Calculations on PbBr2 [P42/mnm] with PET-OMAD-S (machine-learned potential) yield a volume per atom of 37.5 Å³/atom. When PbBr2 (Pnma) is measured, the volume is 30.34 Å³/atom (diffraction).
With PET-OMat-S (machine-learned potential), we obtain for orthorhombic Cu2 S4 Sn1 Tl2 [Ibam, No. 72] (+2.4% biaxial strain in (100), no Poisson relaxation) a strain-induced change in total energy of 5.025 meV per atom and an avg. in-plane stress (+ = tension) of 1.341 GPa.
Calculations on tetragonal Co4 Pd1 [I4/mmm, No. 139] with MACE-MPA-0 (machine-learned potential) (remark: without LO-TO splitting) yield a highest-frequency Γ mode without LO–TO splitting of 217 cm^-1.
With GW (G₀W₀@LDA), we obtain for tetragonal Hg1 I4 Mg1 [P-4m2, No. 115] ((001) biaxial strain, ε = +0.75%) a theoretical E_gap of 2.89 eV.
Calculations on a nanosheet of Bi2 Ge1 Te4 (+2% in-plane biaxial strain) with HSE06@PBE yield a theoretical direct band gap of 1.469 eV.
Calculations on Ge5Si7 [Cm] with PBEsol yield a lattice parameter a of 12.98 Å, a lattice parameter b of 3.919 Å, a c of 11.07 Å, a calculated density of 3.651 g/cm^3, an average nearest-neighbor distance ⟨d_NN⟩ of 2.377 Å and a conventional unit cell angle β of 115.3 degrees.
With PBE, we obtain for orthorhombic Mo1 O4 W1 [Cmmm, No. 65] a formation energy from the elements of -1.89 eV/atom.
With r2SCAN, we obtain for orthorhombic Ag3 Al8 Cu1 [C222, No. 21] (+1.6% biaxial strain in (001), no Poisson relaxation) a theoretical E_gap of 0.00 eV.
With PBE, we obtain for Co2VSi [Fm-3m] a lowest zone-center optical phonon frequency (negative if imaginary) of 230.8 cm^-1.
Calculations on cubic perovskite CsCdF3 (-2.4% biaxial strain in (001), no Poisson relaxation) with PBEsol yield a theoretical E_gap of 3.17 eV.
With vdW-DF-C09, we obtain for orthorhombic Bi1 Li1 Mo1 O6 [Imma, No. 74] a reciprocal of the direction-averaged inverse hole effective mass of 4.180 m0.
Calculations on monoclinic Al2 Ga1 In1 Se6 [Pm, No. 6] with MACE-MPA-0 (machine-learned potential) yield a compression modulus of 24 GPa.
Calculations on monoclinic In1 N2 Sc1 [C2/m, No. 12] ((001) biaxial strain, ε = -1.5%) with PBEsol yield a first-shell Sc bond distance (max.) of 2.299 Å and a perpendicular strain ε_⊥ along the (001) normal of 1.234 %.
With PBE, we obtain for Ba2HfVO6 [P4/mmm] (on the lattice of Ba2TiVO6) an average nearest-neighbor distance ⟨d_NN⟩ of 2.126 Å and an average distance from the Hf site to its 6 nearest neighbors of 2.040 Å.
Calculations on trigonal Mo1 N2 W1 [P-3m1, No. 164] (under uniaxial strain of +3% in the [1-100] direction) with PBEsol yield an average strain perpendicular to the loading direction of -0.732 %.
With PBE, we obtain for a nanosheet of Mo1 O6 W1 (remark: doubtful: the gap is so narrow that the bands may be crossed or inverted) a theoretical direct band gap of 0.932 eV.
Calculations on tetragonal Nb1 Ru4 Ta2 W1 [P4mm, No. 99] with r2SCAN yield a lattice parameter a of 2.995 Å, a c of 13.96 Å, a calculated density of 13.83 g/cm^3, an average nearest-neighbor distance ⟨d_NN⟩ of 2.698 Å, a shortest W nearest-neighbour distance of 2.634 Å and a first-shell W bond distance (max.) of 2.995 Å.
Calculations on L21 CuNi2Sn with PET-OMat-S (machine-learned potential) yield an elastic stiffness constant C11 of 145.6 GPa, an elastic stiffness constant C12 of 153.0 GPa and an elastic stiffness constant C44 of 86.07 GPa.
With PBEsol, we obtain for rhombohedral Al1 Ga2 In1 O6 [R3, No. 146] (+3% biaxial strain in (0001), no Poisson relaxation) a theoretical direct band gap of 1.850 eV.
With SevenNet-l3i5 (machine-learned potential), we obtain for L1₀-ordered AuAg a volume per atom of 18.0 Å³/atom.
Calculations on Rb2CaH2Cl2 [P4/mmm] with PBE+D4 yield a formation energy from the elements of -1.34 eV/atom.
Calculations on ZnPb [Pmma] with PBE yield a volume per atom of 25.3 Å³/atom.
Calculations on Pt2GeSi [P21/c] (on the lattice of Ni2GeSi) with LDA yield an electronic density of states near the Fermi level (within about 0.4 eV) of 0.235 states/eV per atom.
Calculations on half-Heusler ZrPtGe [F-43m] (on the lattice of TiPtGe) with PET-OMat-S (machine-learned potential) yield a lowest zone-center optical phonon frequency (negative if imaginary) of 204.8 cm^-1.
With TPSS, we obtain for monoclinic Si4 Ti1 Zr1 [C2/m, No. 12] ((010) biaxial strain, ε = -0.5%) an electronic density of states near the Fermi level (within about 0.4 eV) of 0.307 states/eV per atom.
Calculations on rhombohedral Ge3 Si5 Sn2 [R3m, No. 160] ((0001) biaxial strain, ε = +1.5%) with GFN1-xTB (tight binding) yield a strain-induced change in total energy of 4.337 meV per atom and an avg. in-plane stress (+ = tension) of 1.947 GPa.
With PBE, we obtain for Heusler FeCo2Ge [Fm-3m, No. 225] (at 7.5 GPa) a net spin moment of 1.37 Bohr magnetons per atom. When FeCo2Ge (L2_1, Fm-3m) at ambient pressure is measured, the saturation moment per atom is 1.43 μB.
Calculations on trigonal Ag1 Au1 Cu1 Sn1 [P3m1, No. 156] ((0001) biaxial strain, ε = -3%) with revTPSS yield a theoretical E_gap of 0.00 eV.
With LAK, we obtain for tetragonal O9 Pb3 Sn1 Ti2 [P4/mmm, No. 123] (remark: doubtful: it includes the strain energy of another functional's geometry) a formation energy from the elements of -2.33 eV/atom.
With GFN1-xTB (tight binding), we obtain for cubic Ag [Fm-3m, No. 225] a longitudinal sound speed in the polycrystalline material of 3.867 km/s, a transverse wave speed c_T in a polycrystalline solid of 1.523 km/s and a Debye temperature from elastic constants of 192.9 K. In experiments on it, the longitudinal speed of sound is 3.65 km/s (polycrystal, 295 K), the transverse speed of sound is 1.61 km/s (polycrystal, 295 K) and the Debye temperature is 225 K (fcc, bulk value).
With r²SCAN+D3(BJ), we obtain for monoclinic Mo1 Se3 Te5 W3 [Pm, No. 6] (+1.6% strain along the [010] axis, no transverse cell relaxation) an electronic density of states near the Fermi level (within about 0.4 eV) of 0.222 states/eV per atom.
Calculations on trigonal Te [P3221] (-1.6% uniaxial strain along [1-100]) with SevenNet-l3i5 (machine-learned potential) yield a lowest zone-center optical phonon frequency (negative if imaginary) of 55.81 cm^-1.